Simulation summary

We ran DFT-r2SCAN on Zr3Ti3Sn2Ge (space group P-62m) and found that its density is 6.725 g/cm³, its mean distance to the nearest neighbour is 2.748 Å, its lattice constant a is 7.333 Å, its lattice constant c is 3.856 Å and its mean distance from the Ge site to its 9 nearest neighbours is 2.686 Å. We ran DFT-HSE06 on Ba2RuPbS6 (space group P4/mmm) (at a pressure of 4 GPa) (remark: doubtful) and found that its spin polarisation near the Fermi level is -48.70 %. When Nb2Ru3 (space group I4/mmm) is calculated with rMS-RPBEl, the density of states within about 0.2 eV of the Fermi level is 0.658 states/eV per atom. When C3H7NO2 (space group P-1) is calculated with DFT-r2SCAN, the calculated band gap is 6.34 eV. We ran DFT-PBEsol on Cs2PdS2 (space group Cmc21) and found that its volume is 28.9 Å³/atom. We ran DFT-HSE06 on MnFeSn (space group Pnma) (ε_biax = -3.6% in the (001) plane) and found that its density of states within about 0.4 eV of the Fermi level is 0.327 states/eV per atom, its spin polarisation near the Fermi level is -25.11 % and its largest spin moment on one atom is 3.770 μB. When NbW2AgAl5 (space group C2) (biaxially strained by +1% in the (100) plane, cell otherwise fixed) is calculated with DFT-r2SCAN, the mean distance to the nearest neighbour is 2.638 Å, the shortest distance from Ag to its first shell of neighbours is 2.478 Å and the longest distance from Ag to its first shell of neighbours is 3.042 Å. When Ta7Co (space group Im-3m) is calculated with HISS, the volume is 17.0 Å³/atom. We ran DFT-PBEsol on Rh3NiAl6 (space group Amm2) (at 12 GPa) and found that its density of states within about 0.2 eV of the Fermi level is 0.424 states/eV per atom. When PbHg2ZnTe4 (space group R3m) is calculated with WC, the formation energy is -0.13 eV/atom. We ran r2SCAN+rVV10 on Hf4NbS8Te2 (space group P3m1) (remark: without LO-TO splitting) and found that its highest zone-center phonon is 334 cm-1. We ran MS-PBEl on NaMoF6 (space group Fm-3m) (remark: doubtful: it includes the strain energy of another functional's geometry) and found that its formation energy is -2.50 eV/atom. When Sc3PtCu2Al3 (space group P-62m) is calculated with DFT-HSE06, the density of states within about 0.2 eV of the Fermi level is 0.355 states/eV per atom. We ran DFT-HSE06 on ilmenite-type MgTiO3 and found that its lattice constant a is 5.043 Å, its lattice constant c is 13.87 Å, its density is 3.920 g/cm³, its mean distance to the nearest neighbour is 1.898 Å, its shortest distance from Ti to its first shell of neighbours is 1.860 Å and its longest distance from Ti to its first shell of neighbours is 2.088 Å. In the lab, it shows a = 5.055, c = 13.899 Å (diffraction) and a density of 3.976 g/cm³ (geikielite, single crystal, natural mineral, may contain a little Fe, specific gravity). We ran TM on CeFe2Ga3 (space group P6/mmm) (remark: doubtful) and found that its density of states within about 0.4 eV of the Fermi level is 1.316 states/eV per atom and its largest spin moment on one atom is 2.077 μB. When BAl6P2As5 (space group Imm2) (ε_biax = +0.5% in the (001) plane) is calculated with DFT-PBEsol, the electron effective mass is 0.34 m_e. We ran DFT-PBEsol on MgCoCl3I (space group P1) and found that its volume is 30.6 Å³/atom. We ran rVV10 on C8H6Se2 (space group P21/c) (remark: without LO-TO splitting) and found that its highest zone-center phonon is 3151 cm-1. We ran DFT-HSE06 on PbCdSnSe3 (space group Imm2) and found that its calculated smallest direct gap is 1.153 eV. When Ag5Pd5Sn2 (space group Pmmm) (33% unlike-species pairs, Pmmm ordering) is calculated with MACE-MPA-0 (machine-learned potential), the energy relative to the Pmmm order with 67% unlike pairs is 19.70 meV/atom. We ran DFT-HSE06 on Ir2Ga2Sn (space group P-3m1) and found that its formation energy is -0.37 eV/atom. When Pb4SnSTe4 (space group R-3m) is calculated with r2SCAN-L (remark: doubtful: it includes the strain energy of another functional's geometry), the formation energy is -0.49 eV/atom. When Ag2CoSiTe4 (space group I-42m) (+1.6% biaxial strain in the (001) plane) is calculated with vdW-DF-cx, the density of states within about 0.2 eV of the Fermi level is 0.555 states/eV per atom, the spin polarisation near the Fermi level is -62.37 % and the largest spin moment on one atom is 2.172 μB. We ran r2SCANh on elpasolite Cs2NaTbCl6 and found that its largest spin moment on one atom is 5.962 μB.